How well do first-principles methods describe C10H16O4S2 (P-1)?

Volume. Calculations give 8.87 Å³/atom with r2SCAN+rVV10. Measurements give 9.46 Å³/atom (193 K, diffraction).